Within DFT-LDA, Ir₃Pd₂Cu (#164) (at 3 GPa) is found to have an electronic DOS in a window of about ±0.2 eV centered on the Fermi energy of 1.370 states/eV per atom.
Within DFT-LDA, MnHg₃Se₄ (#215) is found to have an electronic DOS in a window of about ±0.2 eV centered on the Fermi energy of 0.085 states/eV per atom, a spin polarization near E_F of 33.91 %, a largest local spin magnetic moment μ_spin of 3.925 μ_B, a spin-orbit-induced magnetic anisotropy energy (positive for an easy axis) of 0.000 meV atom⁻¹, a MAE per unit volume (positive for easy-axis anisotropy) of 0.000 MJ/m³ and a local orbital moment on the most magnetic species of 0.015 μ_B.
Y₂AlBN₄ (#187) was studied in GGA-PBEsol, where its atomic volume equals 14 Å³ per atom.
Rb₂RuF₆ (#164) was studied in mBEEF, where its net magnetization equals 0.2 μB/atom.
Within GLLB-SC, Se₂S (#4) (-3.6% biaxial strain in the (001) plane) (remark: doubtful) is found to have an average electron effective mass of 0.58 m0.
Within rev-vdW-DF2, Zr₂IClBr₄ (#8) (Cm order with 67% unlike pairs) (remark: doubtful: it relaxed to a cell whose proportions differ from the given one's by over 8%) is found to have an atomic volume of 31 Å³ per atom.
Within GGA-PBEsol, Cd2PbSiAs4 (I-42m) is found to have a formation energy of 0.0 eV/atom.
In the lab, unstrained PrMo2Si2C (P4/mmm) shows a volume of 16.01 Å³/atom (295 K, diffraction). PrMo₂Si₂C (#123) (-2.25% biaxial strain in the (001) plane) was studied in MACE-MPA-0 (machine-learned potential), where its atomic volume equals 16 Å³ per atom.